compound	space group	system	measured	functional	remark	result
tetragonal Cd1 Ge1 Sr1 Te4	P-42m	(100) slab, 12.6-Å-thick slab	-	PET-OMat-S+D3(BJ) (machine-learned potential)	-	surface energy 0.3 J/m²
orthorhombic ordered Hf0.5Ti0.5Si2	F222	(110) slab, 4.2-Å-thick slab	-	GGA-PBEsol	doubtful	work function 3.7 eV
rhombohedral Al1 As2 B1	R3m	C_As defect (next to 1 B), site fraction 1/14	-	DFT-LDA	doubtful	substitution energy -0.1 eV
C15 CaNi2	-	Cd_Ca defect, site fraction 1/8	-	GGA-PBEsol	-	substitution energy 0.1 eV
rhombohedral I4 Mn1 Pb1	R-3m	-	-	PBE+D3(BJ)	-	largest spin moment on one atom 4.472 μB
tetragonal Hf1 O6 Ru1 Sr2	I4/m	F_O defect (6-fold site), 16.7% F substitution	-	WC	-	net spin moment of the cell 1 μB; largest spin moment on one atom 0.649 μB
tetragonal Co1 Ni1 Si4	P4/mmm	Mn_Co defect, site fraction 1/4	-	GGA-PBEsol	-	density of states within about 0.4 eV of the Fermi level 0.295 states/eV per atom
quartz-type germanium(IV) oxide	-	-	refractive index 1.71 (hexagonal), size of the birefringence 0.04 (hexagonal); GeO2 (P42/mnm): electronic permittivity 4.1 (in the basal plane)	GGA-PBE	-	mean electronic relative permittivity 3.125; long-wavelength refractive index (mean over directions) 1.768; birefringence (extraordinary less ordinary index) 0.030
orthorhombic Co1 Ir1 Si2	Pmn2_1	-	-	GGA-PBEsol	-	volume 13 Å³ per atom
AgAl	R-3m	neutral Ag-on-Al antisite, 32-atom cell	-	GGA-PBE	-	density of states within about 0.4 eV of the Fermi level 0.321 states/eV per atom
rhombohedral As1 Ga2 N1	R3m	(11-20) slab, 7.3-Å-thick slab	-	PBEsol+D3	-	calculated smallest direct gap 0.602 eV
tetragonal Ge1 Si1 W1	I4mm	-	-	SCAN	doubtful: it includes the strain energy of another functional's geometry	formation energy -0.1 eV per atom
h-gallium monotelluride	-	freestanding sheet, 1 ML	GaTe (C2/m): ionisation energy 4.95 eV	HSE06@PBE	-	ionization energy 5.6 eV
orthorhombic Al5 Co1 Ni1 Pt2 Ru1	Amm2	-	-	GGA-PBE	-	density of states within about 0.4 eV of the Fermi level 0.366 states/eV per atom; spin polarisation near the Fermi level -6.04 %; largest spin moment on one atom 0.869 μB; energy of mixing from RuCoNi3Al5 and RuCoPt3Al5 in the Amm2 structure -6.051 meV/atom
HgSe	-	(110) film, about 9 Å thick	-	GGA-PBEsol	-	electron affinity 4.8 eV
orthorhombic Mo1 Ti1	Cmmm	-	-	r²SCAN	-	lattice constant a 3.180 Å; lattice constant b 4.666 Å; lattice constant c 4.274 Å; density 7.532 g/cm³; mean distance to the nearest neighbour 2.663 Å; shortest distance between two atoms 2.663 Å
trigonal Ga1 Ge2 Sb1 Se3 Te2	P3m1	-	-	DFT-LDA	doubtful: it includes the strain energy of another functional's geometry	formation energy -0.2 eV per atom
monoclinic C1 Ge3	P2/m	-	-	GFN1-xTB (tight binding)	-	density of states within about 0.4 eV of the Fermi level 0.192 states/eV per atom
α-copper indium selenide	-	Si_In defect, 25% Si substitution	-	r²SCAN	-	lattice constant a 5.772 Å; lattice constant c 11.55 Å; mean distance from the doped site to its 4 nearest neighbours 2.480 Å; change in volume per atom -2.130 %
magnesium metagermanate ilmenite	-	(0001) slab, 13.8-Å-thick slab	bulk MgGeO3 (Pbca): optical gap 5.68 eV (polycrystal, 295 K, diffuse reflectance)	PBE+rVV10L	-	calculated smallest direct gap 3.878 eV
ferroelectric LiTaO3	R3c	Mn substituting for Li, 1 in 8	-	GGA-PBE	doubtful: the moment doesn't fit the electron count, so bands are partly filled on this k-mesh	net spin moment of the cell 4.823 μB; largest spin moment on one atom 4.374 μB
trigonal Al1 As3 Ga2	P3m1	neutral V_Al defect (site 1 of 2), 36-atom simulation cell	-	GGA-PBEsol	-	calculated gap between filled and empty levels 0.000 eV
Bi2Te3	R-3m	sheet, 3 layers	-	PBE+D3(BJ)	-	cleavage energy 0.5 J/m²
LaNi2Ge2	I4/mmm	Fe substituting for Ni, 1 in 10	-	PET-OMat-S (machine-learned potential)	-	substitution energy 0.6 eV